First-principles data

Calculations on WMoP2I2 in P-6m2 with rev-vdW-DF2 yield a volume of 20.3 Å³/atom.

With DFT (r2SCAN), we obtain for Sn3Si2 in Cm, No. 8 (under biaxial strain of -3% in the (001) plane) a volume of 27.4 Å³/atom.

With DFT (PBEsol), we obtain for WHfEuKO6 in F-43m, No. 216 (at 3 GPa) a volume of 12.7 Å³/atom.

Calculations on indium fluoride in R-3c, No. 167 (relaxed from the R32 structure) with PET-MAD-S 1.6 (machine-learned potential) yield a volume of 14.5 Å³/atom. When it is measured, the volume is 15.19 Å³/atom (diffraction).

With PBE+D3(BJ), we obtain for Cu2ZnGeTe4 in I-42m (+1% biaxial strain in the (100) plane) a volume of 27.5 Å³/atom.

Calculations on AlIn2Sb2As in P3m1, No. 156 (under biaxial strain of +2.4% in the (0001) plane) with DFT (r2SCAN) yield a volume of 32.1 Å³/atom.

With DFT (LDA), we obtain for CdGeP2 in R3m (+1.5% biaxial strain in the (0001) plane) a volume of 22.7 Å³/atom. When unstrained CdGeP2 (I-42d) is measured, the volume is 22.15 Å³/atom (diffraction).

Calculations on MoZrCS in P-6m2, No. 187 (ordered, space group P-6m2, 0% unlike pairs) with DFT (PBEsol) yield a volume of 13.9 Å³/atom.

Calculations on Ni2Pd2Rh3 in R3m, No. 160 with DFT (PBE) yield a volume of 13.7 Å³/atom.

With DFT (PBE), we obtain for TiO2 in P42/nmc (at 6 GPa) a volume of 9.7 Å³/atom. As measured, TiO2 (P42/mnm) at ambient pressure has a volume of 10.41 Å³/atom (diffraction).

With DFT (PBE), we obtain for Sn4Pt in Ccce, No. 68 a volume of 24.6 Å³/atom. When it is measured, the volume is 23.39 Å³/atom (diffraction).

Calculations on MoW in P2/m, No. 10 with EAM (force field) yield a volume of 15.8 Å³/atom.

Calculations on In5Al3N8 in Cmm2 with DFT (PBEsol) yield a volume of 13.4 Å³/atom.

With DFT (PBEsol), we obtain for WVZrC2 in R3m, No. 160 a volume of 12.0 Å³/atom.

With DFT (PBE), we obtain for NbVCN in P-6m2, No. 187 a volume of 11.7 Å³/atom.

With PET-OMat-S (machine-learned potential), we obtain for NbTaP2 in P-6m2, No. 187 (under biaxial strain of +0.75% in the (0001) plane) a volume of 16.2 Å³/atom.